First-principles data

formula	symmetry	system	theory	remark	largest spin moment on one atom [μB]	measured
CaF6Mn	R-3m, no. 166	-	RS-DDH	-	2.872	-
BaCl6NiZn	P312, no. 149	-	r²SCAN+rVV10	-	1.597	-
Ba2LaO6Ru	R-3, no. 148	-	B1WC	not the ground state	2.102	Ba2LaO6Ru (P-1): ordered moment = 1.96 μB (powder, for Ru, neutron diffraction)
Ca3Fe2O5	Immm, no. 71	-	r²SCAN	doubtful: two programs disagree under PBEsol	3.192	-
Cu2O4Si	I-42d, no. 122	-	HSE06	-	0.808	-
AlCrF6	R-3, no. 148	-	AK13	-	2.904	-
Fr2RhF5	P4/mmm	-3% biaxial strain in the (001) plane, other dimensions held	r²SCAN-L	-	0.000	-
MnO2S2Sr2Zn	Cm, no. 8	-	r²SCAN+rVV10	-	3.903	-